orthorhombic chromium boride (CrB) (No. 63), under uniaxial strain of -1% in the [010] direction / DFT-r2SCAN / lattice constant a 2.912 angstrom / lattice parameter b 7.716 angstrom / c 2.906 angstrom / ρ_calc 6.388 g/cm3 / average nearest-neighbor distance 1.958 angstrom / minimum first-shell coordination distance d_min of B 1.768 angstrom; vs measured: CrB (Cmcm): a = 2.96, b = 7.81, c = 2.94 Å (diffraction, on the paper's own axes); unstrained CrB (orthorhombic (ξ), Cmcm): density 6.05 g/cm³ (pycnometry)
In8TeS3Se4 (P3m1) / r2SCAN+D3(BJ) / lattice constant a 4.005 angstrom / c 33.59 angstrom / ρ_calc 5.191 g/cm3 / average nearest-neighbor distance 2.625 angstrom
orthorhombic Dy-Ni-Al compound DyNi5Al (No. 62) / DFT-PBE / lattice constant a 7.850 angstrom / lattice parameter b 4.789 angstrom / c 9.962 angstrom
SnGe (R-3m), +1.5% uniaxial strain along [11-20] / DFT-PBE / lattice constant a 4.392 angstrom / c 21.45 angstrom / ρ_calc 5.269 g/cm3 / average nearest-neighbor distance 2.596 angstrom / minimum first-shell coordination distance d_min of Ge 2.502 angstrom / d_max from Ge to its first coordination shell 2.701 angstrom